First-principles data

| compound | space group | case | functional | remark | highest phonon wavenumber at q = 0 (without LO–TO splitting) [1/cm] | measured |
|---|---|---|---|---|---|---|
| InGa2AlO6 | Cm | - | MACE-MPA-0 (machine-learned potential) | without LO-TO splitting | 693 | - |
| K3NaCr2O8 | P-3m1 | +1% uniaxial strain along [0001] | DFT (PBEsol) | without LO-TO splitting | 983 | unstrained K3NaCr2O8 (P-3m1): highest zone-centre phonon = 943.5 cm⁻¹ (powder, 297 K, infrared absorption) |